formula	symmetry	system	method	remark	result	experiment
AgCa8CuPd6	Fmm2	-4.5% equibiaxial strain in (100)	vdW-DF	-	N(E) within ~0.4 eV of E_F 0.397 states/eV per atom	-
Cd2MgSe3	P3m1	in the unit cell of MgCd2S3	DFT (PBEsol)	-	average distance from each atom to its closest neighbor 2.487 Å; average nearest-neighbor distance at the 4-coordinate Se site 2.501 Å	-
RbKH2S2O6	P1	-	ωB97X	-	calculated bandgap 11.47 eV	-
monteponite (cadmium monoxide)	-	-2% equibiaxial strain in (001)	r2SCAN meta-GGA	-	strain energy per atom 7.882 meV/atom; mean in-plane stress (negative in compression) -5.106 GPa; N(E) within ~0.2 eV of E_F 0.038 states/eV per atom	-
Co2MnPdV4	I4/mmm	-	PBEsol+DMFT	-	long-time d-shell moment in the paramagnet (maximum over sites) 0.818 μB; maximum instantaneous local moment of a d shell 1.988 μB; m*/m_band 2.001	-
Au2InLaO4	C2/m	-	HSE06 hybrid DFT	-	calculated E_g^dir 2.570 eV	-
SiTiZr	I4/mmm	-	r2SCAN meta-GGA	-	formation energy from the elements -0.81 eV atom⁻¹	-
In4N2PSb	R3m	-	OFR2	-	N(E) within ~0.2 eV of E_F 0.205 states/eV per atom	-
RuSiTi	Pnma	[010] axis strained by +2%, remaining dimensions unchanged	HSE06 hybrid DFT	-	strain energy per atom 5.858 meV/atom; uniaxial stress (+ tensile, − compressive) 6.496 GPa	-
Fe6NiPt	Fm-3m	-	MACE-MPA-0 (machine-learned potential)	without LO-TO splitting	ω_max(Γ) 248 1/cm	-
dialuminum tritelluride (Al2Te3)	I41md	-	HSE06 hybrid DFT	-	calculated E_g^dir 2.629 eV; hole effective mass m_h* harmonically averaged over directions 0.389 mₑ	Al2Te3 (hexagonal, P63mc): band gap 2.2 eV
Co4Ge4V3	Immm	-	r2SCAN meta-GGA	-	formation energy from the elements -0.11 eV atom⁻¹	-
S6SnTaTi	R3	-	HSE06+D3(BJ)	-	calculated bandgap 0.00 eV	-
Al3C3Sc	P63/mmc	-	HSE06 hybrid DFT	-	electron band mass 0.36 mₑ	-
CClN	I4mm	under 6 GPa	vdW-DF3-opt2	-	atomic volume 16.5 Å3/atom	CClN (Pmmn) at ambient pressure: volume 21.63 Å³/atom (diffraction)
Ca4O5Zn	I4	+1% equibiaxial strain in (001)	HSE06 hybrid DFT	-	strain perpendicular to the (001) plane -0.688 %	-